Computed values

Q: What does r2SCAN meta-GGA give for C2SiZr in P3m1 (-2.4% biaxial strain in the (0001) plane)?
A: The computed band gap E_g is 0.65 eV.

Q: What does WC give for CdSnN2 in I-42d (on the lattice of CdGeN2)?
A: The minimum optical phonon frequency ω_min at the Γ point (imaginary modes negative) is 69.74 cm⁻¹.

Task: estimate the MACE-MPA-0 (machine-learned potential) result for Co3Ge2Mn3SiZr3 in Imm2.
Answer: bulk elastic modulus 151 GPa

Q: What does DFT (PBEsol) give for AgCuGa2 in Pmm2 (remark: without LO-TO splitting)?
A: The highest optical phonon frequency at Γ is 208 cm⁻¹.

Task: estimate the HLE17 result for hexagonal diamond Si (+1% uniaxial strain along [0001], other dimensions held).
Answer: computed smallest valence-to-conduction band gap at the same k-point 1.829 eV
As measured, unstrained Si (phase not stated) has a smallest direct gap of 3.4 eV (4.2 K, at the Γ point).

Task: estimate the EAM (force field) result for TaW7 in P4/mmm.
Answer: bulk elastic modulus 294 GPa

Task: estimate the r²SCAN+SOC result for C2N3Ru2W3 in P-6m2.
Answer: total magnetic moment per atom 0.19 μB per atom

Q: What does vdW-DF-C09 give for HfO2 in C2/m?
A: The mean atomic volume is 14.4 A^3/atom.
Experiment gives HfO2 (P21/c) a volume of 11.53 Å³/atom (diffraction).